DFT results

According to DFT (LDA), ScInO₃ (P6₃/mmc) has a shear modulus (Hill average) of 64.66 GPa, a Young's modulus (Hill average) of 173.3 GPa, an elastic constant C11 of 287.0 GPa, an elastic constant C12 of 188.1 GPa and an elastic constant C13 of 103.5 GPa.

According to PET-MAD-S 1.6 (machine-learned potential), Pb₄P₂IBr (P2/m) has a shear modulus (Hill average) of 17.29 GPa, a Young's modulus (Hill average) of 45.02 GPa, a Poisson's ratio (Hill average) of 0.302, a longitudinal speed of sound in a polycrystal of 2.866 km/s, a transverse speed of sound in a polycrystal of 1.527 km/s and an elastic Debye temperature of 162.2 K.

Measurements on TiHfCN (alloy, Fm-3m) find a Poisson's ratio of 0.21 (sound velocity). According to PET-MAD-S 1.6 (machine-learned potential), TiHfCN (Pmma) has a shear modulus (Hill average) of 151.0 GPa, a Young's modulus (Hill average) of 374.9 GPa, a Poisson's ratio (Hill average) of 0.242, a longitudinal speed of sound in a polycrystal of 6.834 km/s, a transverse speed of sound in a polycrystal of 3.988 km/s and an elastic Debye temperature of 591.4 K.

At the BEEF-vdW level, CsKAgSb (P21/m) shows a shear modulus (Hill average) of 7.12 GPa, a Young's modulus (Hill average) of 18.35 GPa, a Poisson's ratio (Hill average) of 0.289, a longitudinal speed of sound in a polycrystal of 2.420 km/s and a transverse speed of sound in a polycrystal of 1.317 km/s.

At the DFT-PBEsol level, GaLaTeSe (Pmc2₁) shows a shear modulus (Hill average) of 39.82 GPa, a Young's modulus (Hill average) of 98.13 GPa, a highest zone-centre vibration of the computed cell of 200.4 cm⁻¹, an energy of mixing from LaGaSe2 and LaGaTe2 in the Pmc21 structure of -6.933 meV/atom, a Poisson's ratio (Hill average) of 0.232 and a longitudinal speed of sound in a polycrystal of 4.132 km/s.

At the MACE-MPA-0 (machine-learned potential) level, Sn₂HgMgAs₃P (P1) shows a shear modulus (Hill average) of 14.57 GPa, a Young's modulus (Hill average) of 39.86 GPa, a highest zone-centre vibration of the computed cell of 332.8 cm⁻¹, an energy of mixing from MgHgSn2As4 and MgHgSn2P4 in the I-4 structure of 1.154 meV/atom, a Poisson's ratio (Hill average) of 0.368 and a longitudinal speed of sound in a polycrystal of 3.621 km/s.

According to SevenNet-0 (machine-learned potential), CdZn₂Sc₃ (P4/mmm) has a shear modulus (Hill average) of 13.98 GPa, a Young's modulus (Hill average) of 39.28 GPa, an elastic constant C11 of 80.23 GPa, an elastic constant C12 of 61.03 GPa, an elastic constant C13 of 64.24 GPa and an elastic constant C33 of 80.73 GPa.

At the rigid-ion Morse (force field) level, TiSr₂GeO₆ (Fm3̄m) shows a shear modulus (Hill average) of 102.9 GPa, a Young's modulus (Hill average) of 260.1 GPa, an elastic constant C11 of 269.9 GPa, an elastic constant C12 of 141.0 GPa, an elastic constant C44 of 140.7 GPa and a Poisson's ratio (Hill average) of 0.264.

According to PET-OMAD-S (machine-learned potential), AuPtScMg (F4̄3m) has a shear modulus (Hill average) of 36.59 GPa, a Young's modulus (Hill average) of 99.32 GPa, an elastic constant C11 of 140.4 GPa, an elastic constant C12 of 104.0 GPa, an elastic constant C44 of 58.16 GPa and a Poisson's ratio (Hill average) of 0.357.

According to DFT-PBEsol, In4NP2As (Pm) has a shear modulus (Hill average) of 30.64 GPa, a Young's modulus (Hill average) of 80.53 GPa, a Poisson's ratio (Hill average) of 0.314, a Vickers hardness (empirical estimate) of 4.626 GPa, a longitudinal speed of sound in a polycrystal of 4.544 km/s and a transverse speed of sound in a polycrystal of 2.365 km/s.

According to PET-OMat-S (machine-learned potential), stannite-type ZnAg₂GeS₄ has a shear modulus (Hill average) of 21.76 GPa, a Young's modulus (Hill average) of 58.14 GPa, an elastic constant C11 of 72.22 GPa, an elastic constant C12 of 48.84 GPa, an elastic constant C13 of 51.04 GPa and an elastic constant C33 of 90.60 GPa.

According to DFT-PBEsol, Al5P2As2Sb (R3m) has a shear modulus (Hill average) of 38.78 GPa, a Young's modulus (Hill average) of 98.65 GPa, an elastic constant C11 of 130.9 GPa, an elastic constant C12 of 45.58 GPa and an elastic constant C13 of 38.43 GPa.

According to PET-MAD-S 1.6 (machine-learned potential), Ba4As5P7 (P1) has a shear modulus (Hill average) of 18.57 GPa, a Young's modulus (Hill average) of 47.57 GPa, a highest zone-centre vibration of the computed cell of 435.1 cm⁻¹, an energy of mixing from BaP3 and BaAs3 in the P21/c structure of 19.22 meV/atom, a Poisson's ratio (Hill average) of 0.281 and a longitudinal speed of sound in a polycrystal of 3.720 km/s.

According to PET-OMat-S (machine-learned potential), Ga3Al3P4As2 (P3m1) has a shear modulus (Hill average) of 44.87 GPa, a Young's modulus (Hill average) of 111.7 GPa, an elastic constant C11 of 140.0 GPa, an elastic constant C12 of 43.50 GPa, an elastic constant C13 of 34.41 GPa and an elastic constant C33 of 150.5 GPa.

According to SevenNet-l3i5 (machine-learned potential), CuRh₂Hf₃ (P4/mmm) (remark: doubtful: it relaxed to a cell whose proportions differ from the given one's by over 8%) has a shear modulus (Hill average) of 22.96 GPa, a Young's modulus (Hill average) of 65.72 GPa, an elastic constant C11 of 172.6 GPa, an elastic constant C12 of 147.0 GPa, an elastic constant C13 of 152.4 GPa and an elastic constant C33 of 196.1 GPa.

According to rigid-ion Morse (force field), zinc metatitanate (Cmc2₁) (remark: doubtful: it relaxed to a cell whose proportions differ from the given one's by over 8%) has a shear modulus (Hill average) of 86.04 GPa, a Young's modulus (Hill average) of 222.7 GPa, a Poisson's ratio (Hill average) of 0.294, a longitudinal speed of sound in a polycrystal of 7.528 km/s, a transverse speed of sound in a polycrystal of 4.067 km/s and an elastic Debye temperature of 621.2 K.